Computed values

Task: estimate the HISS+SOC result for BaGaPdZn2 in Imm2, no. 44 (pressurized to 2 GPa).
Answer: cell volume per atom 21.3 Å³/atom

Task: estimate the CHGNet 0.3.0 (machine-learned potential) result for SeTeZn2 in P-4m2, no. 115 (under uniaxial strain of +0.5% in the [001] direction).
Answer: cell volume per atom 26.6 Å³/atom

Q: What does SevenNet-l3i5 (machine-learned potential) give for Sr3Y2Ag2O5Se2 in I4/mmm?
A: The cell volume per atom is 19.4 Å³/atom.

Q: What does DFT (r2SCAN) give for CrNb5 in P4/mmm, no. 123?
A: The cell volume per atom is 16.9 Å³/atom.

Task: estimate the DFT (LDA) result for CSi in P6_3/mmc, no. 194.
Answer: cell volume per atom 8.3 Å³/atom
In the lab, CSi (24-layer polytype, R3m) shows a volume of 10.37 Å³/atom (diffraction).

Task: estimate the PBEsol+D3 result for chalcopyrite CuGaSe2 in I-42d.
Answer: cell volume per atom 21.5 Å³/atom
In experiments on it, the volume is 21.76 Å³/atom (293 K, diffraction).

Task: estimate the vdW-DF-cx result for GeSbSc in P4/nmm, no. 129.
Answer: cell volume per atom 21.0 Å³/atom

Q: What does HSE06+D3(BJ) give for S2Sn in R-3m, no. 166?
A: The cell volume per atom is 21.8 Å³/atom.